Simulation summary

Ba2HfOS3 in Immm, (010) surface, 12.4 Å film
functional: HSEsol
theoretical energy gap: 2.22 eV

Al₂InZr in I4̄m2
functional: r2SCAN meta-GGA
theoretical energy gap: 0.00 eV

Cu2GaAsSe4 in I-42m, (100) surface, 5.7 Å film
functional: BEEF-vdW
theoretical energy gap: 0.25 eV

GaCoMo in F4̄3m, (1 1 0) slab, 9.8 Å thick film
functional: HISS
theoretical energy gap: 0.00 eV

BiTeSeCl₄ in P1̄
functional: HSE06+D3
theoretical energy gap: 1.82 eV

Zn₂WTi₅ in I4/mmm
functional: HISS
theoretical energy gap: 0.00 eV

Pt₇Mg₃ in C2/m
functional: HSE06 hybrid DFT
theoretical energy gap: 0.00 eV

AgPd₂Sc₄ in R3̄m, (0001) slab, 7.4 Å thick film
functional: MGGAC
theoretical energy gap: 0.00 eV

GaP in P42/mnm
functional: HSE06 hybrid DFT
theoretical energy gap: 1.87 eV
experimental value: GaP (zincblende, F-43m): band gap = 2.25 eV (300 K)

NbMo3 in Fm-3m, (110) surface, 8.9 Å film
functional: HSE06 hybrid DFT
theoretical energy gap: 0.00 eV

AlZn₂AgSe₄ in I4̄2m, (1 0 0) slab, 14.4 Å thick film
functional: GGA-PBEsol
theoretical energy gap: 0.97 eV

Co₆FeMn₅ in Cmmm, (0 1 0) slab, 6.0 Å thick film
functional: HSE06 hybrid DFT
theoretical energy gap: 0.00 eV

SrZnIn2Sn in I4mm, (100) surface, 9.5 Å film
functional: HSE06 hybrid DFT
theoretical energy gap: 0.00 eV

LaPtGe2 in Cmcm, (001) surface, 4.4 Å film
functional: HSE06 hybrid DFT
theoretical energy gap: 0.00 eV

BiAsS₃ in Pnma, (0 1 0) slab, 7.5 Å thick film
functional: HSE06 hybrid DFT
theoretical energy gap: 1.90 eV

LiGaSi2O6 in C2/c, (001) surface, 9.9 Å film
functional: HISS
theoretical energy gap: 5.09 eV

Bi₂In₂Au₃ in C2/m, (1 1 0) slab, 8.1 Å thick film
functional: HSE06 hybrid DFT
theoretical energy gap: 0.00 eV

ordered In₀.₂Al₀.₈P₀.₄Sb₀.₆ in Cm
functional: HSE06 hybrid DFT
theoretical energy gap: 1.31 eV

Au₄Hf₃ in I4/mmm
functional: HSE06 hybrid DFT
theoretical energy gap: 0.00 eV

Fe₁₃Si₂ in C2/m
functional: TASK
theoretical energy gap: 0.00 eV

InAl4AsSb4 in R3m, (11-20) surface, 6.5 Å film
functional: HISS
theoretical energy gap: 0.87 eV

Rh₂BaGe₂ in I4/mmm, (1 0 1) slab, 11.8 Å thick film
functional: HISS
theoretical energy gap: 0.00 eV

Zr₄AsSe₅ in C2/m
functional: HSE12s
theoretical energy gap: 0.00 eV

Ruddlesden-Popper TiSr₂O₄ in I4/mmm, (0 0 1) slab, 6.3 Å thick film
functional: HSEsol
theoretical energy gap: 3.42 eV
experimental value: bulk TiSr2O4 (I4/mmm): band gap = 3.52 eV (powder, 295 K, diffuse reflectance)

ThNiPb in F-43m, (110) surface, 11.6 Å film
functional: r2SCAN meta-GGA
theoretical energy gap: 0.00 eV

ordered InP₀.₅As₀.₅ in Cm, (0 1 0) slab, 6.3 Å thick film
functional: r2SCAN+D3(BJ)-ATM
theoretical energy gap: 0.83 eV

SrMg2Zn2 in I4/mmm, (100) surface, 8.8 Å film
functional: HSEsol
theoretical energy gap: 0.00 eV

Au₃Rh₂NiAg₆ in Cmmm
functional: HSE06 hybrid DFT
theoretical energy gap: 0.00 eV

CuLaSrTe₃ in P2₁/m, (0 1 0) slab, 8.7 Å thick film
functional: WC
theoretical energy gap: 1.35 eV

Ca₃SeTe₂ in P3̄m1
functional: GW (G₀W₀@r2SCAN)
theoretical energy gap: 3.15 eV

HfPdNiAl in P63mc
functional: HSE06 hybrid DFT
theoretical energy gap: 0.00 eV

W₃B₂ in P4/mbm, (1 0 1) slab, 8.4 Å thick film
functional: GGA-PBEsol
theoretical energy gap: 0.00 eV